Calculated properties

According to PBEsol, Hf2O6PbSr [Pmma, orthorhombic] (Pmma-ordered, unlike-pair fraction 67%) has a V/N of 13.6 Å³/atom.
According to SevenNet-0 (machine-learned potential), CoFe5Pt6 [Cmmm, orthorhombic] (at p = 10 GPa) has a V/N of 13.1 Å³/atom.
At the LDA level, PtRh2Sc3 [P4/mmm, tetragonal] ((001) biaxial strain, ε = -2%) (remark: doubtful: the k-mesh, or the interpolation on it, may be too coarse) shows a V/N of 15.9 Å³/atom.
At the r2SCAN level, Al6AsNP4 [P3m1, trigonal] (at p = 2 GPa) shows a V/N of 18.7 Å³/atom.
According to PET-MAD-S 1.6 (machine-learned potential), AsIn2P [P3m1, trigonal] has a V/N of 22.2 Å³/atom.
At the LDA level, hafnium monosilicide [Fm-3m, cubic] shows a V/N of 18.2 Å³/atom. Measurements on HfSi (Pnma) find a volume of 16.97 Å³/atom (diffraction).
According to PBEsol, Pb2S3 [P21/c] has a V/N of 24.9 Å³/atom.
According to PET-MAD-S 1.6 (machine-learned potential), Hg3Se3Te4Zn4 [R3m, rhombohedral] has a V/N of 28.8 Å³/atom.
According to r2SCAN, BiO6SbSr2 [R-3, rhombohedral] (at p = 12 GPa) has a V/N of 13.7 Å³/atom.
At the PET-OMat-S+D3(BJ) (machine-learned potential) level, Ga5N2P2As [C2221] shows a V/N of 16.7 Å³/atom.
According to PBEsol, WAl8 [I4/mmm] has a V/N of 15.7 Å³/atom.
At the rVV10 level, Cl5HSi2 [P21/c, monoclinic] (at p = 1.5 GPa) shows a V/N of 22.8 Å³/atom.